{"compound": "SnSrN2", "space_group": "R-3m, No. 166", "method": "DFT-r2SCAN", "ε_∞ (r2SCAN)": 7.11}
{"compound": "Mg2Al2Si2O9", "space_group": "P-3c1", "method": "DFT-r2SCAN", "ε_∞ (r2SCAN)": 3.10}
{"compound": "K3UO2F5", "space_group": "I41/a", "method": "DFT-r2SCAN", "ε_∞ (r2SCAN)": 2.30}
{"compound": "ordered Sn0.25Si0.75S2", "space_group": "P1, No. 1", "method": "DFT-r2SCAN", "ε_∞ (r2SCAN)": 5.17}
{"compound": "TeO2", "space_group": "P21/c, No. 14", "experiment": "TeO2 (alpha, tetragonal paratellurite, P41212): electronic permittivity = 5.38 (single crystal, along c, 300 K, FT-IR reflectance)", "method": "DFT-r2SCAN", "ε_∞ (r2SCAN)": 4.50}
{"compound": "BaLi2As2", "space_group": "I4/mmm, No. 139", "method": "DFT-r2SCAN", "ε_∞ (r2SCAN)": 9.98}
{"compound": "Ruddlesden-Popper CdRb2Cl4", "method": "DFT-r2SCAN", "ε_∞ (r2SCAN)": 2.67}
{"compound": "BeBF5", "space_group": "P31c, No. 159", "method": "DFT-r2SCAN", "ε_∞ (r2SCAN)": 1.54}
{"compound": "MgSiF6", "space_group": "Fm-3m, No. 225", "method": "DFT-r2SCAN", "ε_∞ (r2SCAN)": 1.81}
{"compound": "AlAcF6", "space_group": "R-3m, No. 166", "method": "DFT-r2SCAN", "ε_∞ (r2SCAN)": 2.40}
{"compound": "AuKF4", "space_group": "I4/mcm, No. 140", "method": "DFT-r2SCAN", "ε_∞ (r2SCAN)": 2.28}
{"compound": "Cd4OF6", "space_group": "P42/nmc, No. 137", "method": "DFT-r2SCAN", "ε_∞ (r2SCAN)": 2.91}
{"compound": "Na2TeI6", "space_group": "R-3, No. 148", "method": "DFT-r2SCAN", "ε_∞ (r2SCAN)": 5.30}
{"compound": "Sr2CaF6", "space_group": "Immm", "method": "DFT-r2SCAN", "ε_∞ (r2SCAN)": 2.18}
{"compound": "LiSiBO4", "space_group": "C2221", "method": "DFT-r2SCAN", "ε_∞ (r2SCAN)": 2.60}
{"compound": "Be2B2O5", "space_group": "P21", "method": "DFT-r2SCAN", "ε_∞ (r2SCAN)": 2.91}